DFT results

crystal; space group; system; method; volume [Å^3/atom]; experiment
Gd2Ta11Os7; P2/m; -; r²SCAN; 17; -
Na2ScSbS4; P2/m; -; r²SCAN; 22; -
K2Mn2(SeO3)3; R3m; -; r2SCAN+U; 15; -
PuSc4; Amm2; -; PBE; 25; -
LiMgPdAs; P4/nmm; spin-restricted; r²SCAN; 16; -
ordered Sr0.5Ca0.5S; P63mc; -; r2SCAN+rVV10; 25; -
RbBaBr3; Pnma; -; r²SCAN; 38; -
LaB3O6 (lanthanum metaborate); C2/c; spin-restricted; r2SCAN+rVV10; 10; LaB3O6 (C2/c): volume = 10.53 Å³/atom (diffraction)